First-principles data

NaSc(SeO₃)₂ in Pnma by DFT-PBE → computed bandgap 3.89 eV [measured: optical gap 5.5 eV (298 K, UV-vis diffuse reflectance)]
manganese tungstate (MnWO₄) in P2/c by r²SCAN+U, corrected for spin-orbit coupling → computed bandgap 2.55 eV
manganese(II) iodide (MnI₂) in P3̄m1, on the r2SCAN+U+rVV10 structure by HISS → computed bandgap 3.91 eV [measured: MnI2 (P-3m1): band gap 4.4 eV (film, 1 layer, scanning tunnelling microscopy and spectroscopy)]
Zn₂PN₃ in Cmc2₁, on the r2SCAN structure by r²SCAN0 → computed bandgap 5.18 eV [measured: band gap 3.7 eV (powder, diffuse reflectance)]
BiCdO₂Cl in P2₁/m, on the r2SCAN+rVV10 structure by G0W0 from HSE06 → computed bandgap 4.95 eV
RbSn2Br5 in I4/mcm, on the r2SCAN+rVV10 structure by G0W0 from PBE → computed bandgap 3.77 eV [measured: band gap 3.08 eV (powder, diffuse reflectance)]
NaCl-type neodymium nitride, on the r2SCAN structure by G0W0 from HSE06 (remark: 4f levels left out) → computed bandgap 0.85 eV
zinc-blende BeS in F-43m, on the r2SCAN structure by G0W0 from PBE → computed bandgap 4.65 eV [measured: band gap 5.5 eV]
Bi₂I₄O₁₃ in P2₁2₁2₁, on the r2SCAN structure by HISS → computed bandgap 5.07 eV
monoclinic bismuth iron molybdate by B3LYP → computed bandgap 3.84 eV
argyrodite-type Ag₇AsS₆, on the r2SCAN structure by DD-r²SCANH with spin-orbit coupling → computed bandgap 1.54 eV
GdFe3(BO3)4 in R32, on the r2SCAN+U structure by r²SCANh → computed bandgap 3.22 eV